DFT-r2SCAN gives Si₂CSn [R3m] (at p = 4 GPa) a density of states within about 0.2 eV of the Fermi level of 0.242 states/eV per atom and a mean Fermi velocity of 10.64 10⁵ m/s.

DFT-PBEsol gives TiMnO₄ [Cmmm] a magnetic moment of 0.50 μB/atom.

DFT-PBEsol predicts that ordered Al₀.₂₅In₀.₇₅ [Pm3̄m] has a volume of 23.6 Å³/atom.

DFT-r2SCAN predicts that Y₂Sc₂InN₅ [I4mm] (biaxial ε_∥ = -2%, (001) plane) has a computed smallest direct gap of 0.730 eV.

DFT-PBE predicts that CdMn₅Se₆ [C2/m] (remark: not the ground state) has a mean distance from the Se site to its 6 nearest neighbours of 2.731 Å.

DFT-PBEsol predicts that PbSnTi₂O₆ [P4/mmm] has a formation energy of -2.36 eV/atom.

DFT-r2SCAN predicts that Ca₃MnNb₂O₉ [P3̄m1] has a magnetic moment of 0.33 μB/atom.

rigid-ion Morse (force field) gives ordered Sn₀.₅Si₀.₅O₂ [F222] a volume of 18.2 Å³/atom.

GFN1-xTB (tight binding) predicts that ordered Si₀.₆₂₅Ge₀.₃₇₅ [P4̄3m] (at p = 1.5 GPa) has a computed smallest direct gap of 0.207 eV.

DFT-r2SCAN predicts that Al4NPAs2 [R3m] has a volume of 18.9 Å³/atom.

GFN1-xTB (tight binding) gives Ga₂AlP₃ [P3m1] (P3m1 chemical order, 33% hetero-pairs) a volume of 22.1 Å³/atom.

DFT-PBEsol predicts that Mn₂AgAl [P4/mmm] (ferromagnetic order) has a magnetic moment of 1.50 μB/atom.

PET-OMat-S (machine-learned potential) predicts that Mo₈N₅ [Cmmm] (remark: without LO-TO splitting) has a highest zone-center phonon of 660 cm-1.

DFT-PBEsol gives ScY2AlO6 [R3] a computed band gap of 4.57 eV.

TPSS predicts that IrRhCo₂ [Cm] (+2% [010] uniaxial strain) has a density of states within about 0.2 eV of the Fermi level of 1.421 states/eV per atom, a mean Fermi velocity of 2.975 10⁵ m/s, a spin polarisation near the Fermi level of -7.47 % and a largest spin moment on one atom of 1.411 μB.

DFT-r2SCAN gives CuAl₅ [Pmmn] (at p = 3 GPa) a volume of 14.7 Å³/atom.

PET-OMAD-S (machine-learned potential) gives SnCd₄SeTe₄ [R3m] a volume of 26.7 Å³/atom.

PBE+U gives K₃VF₇ [P4/mbm] a magnetic moment of 0.09 μB/atom.

PET-OMat-S (machine-learned potential) gives Mo3Si3C5 [Cm] a shear modulus (Hill average) of 101.6 GPa and a Young's modulus (Hill average) of 260.6 GPa.

DFT-PBEsol predicts that ZrGeSi₂Se₈ [I4̄] has a density of states within about 0.4 eV of the Fermi level of 0.408 states/eV per atom.

DFT-PBE gives Pb2CGe [P3m1] a volume of 25.7 Å³/atom.

DFT-PBEsol gives SnAl2GeO6 [R3] (+1.2% biaxial strain in the (0001) plane) a lattice constant a of 5.164 Å, a lattice constant c of 13.54 Å, a density of 5.437 g/cm³, a mean distance to the nearest neighbour of 1.948 Å, a shortest distance from Sn to its first shell of neighbours of 2.318 Å and a longest distance from Sn to its first shell of neighbours of 2.318 Å.

PET-OMat-S (machine-learned potential) gives a two-dimensional crystal of nickelous oxide (-2.4% in-plane uniaxial strain perpendicular to the shortest lattice vector) an energy relative to the unstrained cell of 3.427 meV/atom and a uniaxial stress, positive in tension of -1.264 N/m.

PET-OMat-S (machine-learned potential) predicts that FePtNi₂ [Pmma] (biaxial ε_∥ = -1.5%, (100) plane) has an energy relative to the unstrained cell of 6.361 meV/atom and a mean in-plane stress, positive in tension of -5.338 GPa.

SCAN predicts that a two-dimensional crystal of ordered MoS₁.₅Se₀.₅ (both in-plane lattice constants changed by +1%) (remark: doubtful) has an ionization potential of 6.15 eV.

DFT-PBE predicts that SrCd2As2 [P-3m1] has a volume of 26.5 Å³/atom.

SevenNet-0 (machine-learned potential) predicts that VNbSi₄ [C2/m] has a bulk modulus of 176 GPa.

PET-OMAD-S (machine-learned potential) predicts that w-boron nitride has a lowest optical phonon at the zone centre (negative if imaginary) of 446.0 cm⁻¹.

DFT-PBEsol gives LiBe₂SiGe [P4/nmm] (biaxial ε_∥ = -1%, (001) plane) (remark: doubtful) a density of states within about 0.2 eV of the Fermi level of 0.200 states/eV per atom.

DFT-PBEsol gives Ta5NbN6 [R3] (at 6 GPa) a lattice constant a of 5.364 Å, a lattice constant c of 18.10 Å, a density of 11.95 g/cm³, a mean distance to the nearest neighbour of 1.958 Å, a shortest distance from N to its first shell of neighbours of 1.956 Å and a longest distance from N to its first shell of neighbours of 2.100 Å.

In experiments on BaSi2 (P4132), a = 6.715 Å. In experiments on BaSi2 (orthorhombic BaSi2 type, Pnma), the density is 3.54 g/cm³. DFT-r2SCAN predicts that cubic barium silicide has a density of 4.205 g/cm³, a mean distance to the nearest neighbour of 2.765 Å, a lattice constant a of 6.736 Å and a mean distance from the Ba site to its 8 nearest neighbours of 3.400 Å.

As measured, unstrained SiC (4H, P63mc) has a hole mass of 1 m_e (300 K). GLLB-SC predicts that 4H-SiC [P63mc] (-1% biaxial strain in the (0001) plane) has a hole mass (harmonic mean over directions) of 0.688 m_e.